Calculated properties

Li3Mn2CoO6 [P1] by r2SCAN → highest spin moment of any atom 3.690 μ_B
lithium fluoride LiF by SCAN → volume 8 Å3/atom; vs experiment: volume = 8.17 Å³/atom (diffraction)
tetragonal hafnium tin oxide HfSnO4 [P-4m2] by PBEsol → mean clamped-ion dielectric constant 5.251, long-wavelength index of refraction (isotropic average) 2.292, linear birefringence (e-ray index minus o-ray index) -0.064
tetragonal F1 Mn1 Sb1 Sr1 [P4/nmm], -1.5% [001] uniaxial strain by PET-OMat-S (machine-learned potential) (remark: doubtful: it relaxed to a cell whose proportions differ from the given one's by over 8%) → energy relative to the unstrained structure 0.906 meV atom⁻¹, uniaxial stress σ (positive in tension) -0.760 GPa
orthorhombic lithium scandium cobalt fluoride Li2ScCoF7 [Imma] by PBE+U → unit cell dimension a 7.537 angstrom, b 10.59 angstrom, unit cell dimension c 7.053 angstrom
rhombohedral magnesium tin nitride MgSnN2 [R3m] by PW91 → G_VRH 49.83 GPa, Hill Young's modulus EH 129.6 GPa, single-crystal elastic constant C11 195.2 GPa, single-crystal elastic constant C12 78.19 GPa, single-crystal elastic constant C13 51.63 GPa, single-crystal elastic constant C33 219.4 GPa
orthorhombic calcium ruthenium oxide Ca2RuO4 [Cmce], -0.75% [010] uniaxial strain by PBEsol → net magnetization 0.2 Bohr magnetons per atom
monoclinic Ge2 S1 Te1 [Pm], +1.6% equibiaxial strain in (001) by HSE06 → computed electronic band gap 0.5 eV
tetragonal barium lead zirconium oxide BaPbZr2O6 [P4/mmm], -1.6% [001] uniaxial strain by PBEsol → volume 14 Å3/atom
HfO2 [Pca21], -1.2% biaxial strain in the (001) plane by PBE → unit cell dimension a 5.224 angstrom, b 5.009 angstrom, unit cell dimension c 5.136 angstrom, calculated density 10.40 g/cm3, ⟨dNN⟩ 2.067 angstrom, shortest Hf nearest-neighbour distance 2.037 angstrom; vs experiment: unstrained HfO2 (tetragonal, P42/nmc): density = 10.01 g/cm³ (theoretical density)
Bi1 Sb1 Se3, two-dimensional crystal by PBE+D3(BJ) (remark: doubtful) → E_vac − E_CBM 4.9 eV
orthorhombic Al1 O6 Sb2 Ti1 [Pmm2] by LDA → net magnetization 0.1 Bohr magnetons per atom